Within PET-OMat-S (machine-learned potential), Sc3S4 (C2/m) is found to have a VRH shear modulus G of 44.56 GPa, a Hill-averaged Young's modulus of 108.0 GPa, a Poisson's ratio from the Hill-averaged bulk and shear moduli of 0.211, a longitudinal sound speed in the polycrystalline material of 6.287 km s⁻¹, a vt (polycrystal) of 3.803 km s⁻¹ and a Debye temperature from elastic constants of 459.1 K.
Fe5Pt4Co (P4/mmm) was studied in PET-OMat-S (machine-learned potential), where its second-order elastic constant C44 equals 103.3 GPa, its Poisson's ratio from the Hill-averaged bulk and shear moduli equals 0.322, its longitudinal sound speed in the polycrystalline material equals 4.679 km s⁻¹, its vt (polycrystal) equals 2.396 km s⁻¹ and its Debye temperature from elastic constants equals 335.6 K.
Within HSE12s, Pb5Sn2Se7 (Immm) (ordered, space group Immm, 29% unlike pairs) is found to have a calculated Eg^dir of 0.345 eV.
Within PET-MAD-S 1.6 (machine-learned potential), NaSn2As2 (R-3m) (uniaxially strained by -0.75% along [1-100]) is found to have an average volume per atom of 25.5 A^3/atom. As measured, unstrained NaSn2As2 (R-3m) has a volume of 25.55 Å³/atom (diffraction).
Within rVV10, cubic Laves phase NpRu2 (remark: doubtful) is found to have a net spin moment of 0.85 μB/atom.
ordered Ga0.75Al0.25Sb0.25As0.75 (P3m1) was studied in PET-OMat-S (machine-learned potential), where its bulk elastic modulus equals 54 GPa.
Within AM05, Ru3CoPtNi (P4mm) is found to have a net spin moment of 0.18 μB/atom.
Sc3Au2Al4 (C2/m) (in the unit cell of Sc3Au2Ga4) was studied in HSE06 hybrid DFT, where its density of states N(E) averaged over approximately EF ± 0.2 eV equals 0.382 states/eV per atom.
Within HSE06 hybrid DFT, Zr3Ni4 (I4/mmm) is found to have a density of states N(E) averaged over approximately EF ± 0.2 eV of 0.477 states/eV per atom.
Within optB88-vdW, ordered Hf0.8Zr0.2S1.6Te0.4 (C2/m) is found to have a calculated electronic band gap of 0.00 eV.
Within PBEsol0+SOC, LaAsO3 (R3m) (remark: without LO-TO splitting) is found to have a highest optical phonon frequency at Γ of 769 1/cm.
Within DFT (PBEsol), Co3Ru7 (C2/m) (in the unit cell of Co3Ni7) is found to have an average nearest-neighbor distance of 2.426 Å and a ⟨dNN⟩ (Ru site, 12-fold coordination) of 2.451 Å.
Within BLYP+SOC, Ta2WFe (P4/mmm) (ferromagnetic order) is found to have a density of states N(E) averaged over approximately EF ± 0.4 eV of 0.711 states/eV per atom, a max. atomic spin moment ms of 0.833 μ_B and a maximum absolute local orbital moment of 0.050 μ_B.
LiCd2GaSe3S (P1) was studied in DFT (PBEsol), where its hole conductivity effective mass (directional harmonic mean) equals 0.384 m_0 and its relative energy vs. the Cm ordering with 67% heteroatomic pairs equals 20.94 meV atom⁻¹.
ScZrBi (I4/mmm) (-3% biaxial strain in the (110) plane) was studied in vdW-DF2, where its density of states N(E) averaged over approximately EF ± 0.2 eV equals 1.254 states/eV per atom, its E_strain equals 19.96 meV atom⁻¹ and its average in-plane stress (tensile positive) equals -4.303 GPa.
PdSiTe (Pca21) (+3% biaxial strain in the (100) plane) was studied in TM (remark: doubtful: the average over energy may be far from the value at the Fermi level itself, and can even change the other way), where its density of states N(E) averaged over approximately EF ± 0.4 eV equals 0.238 states/eV per atom.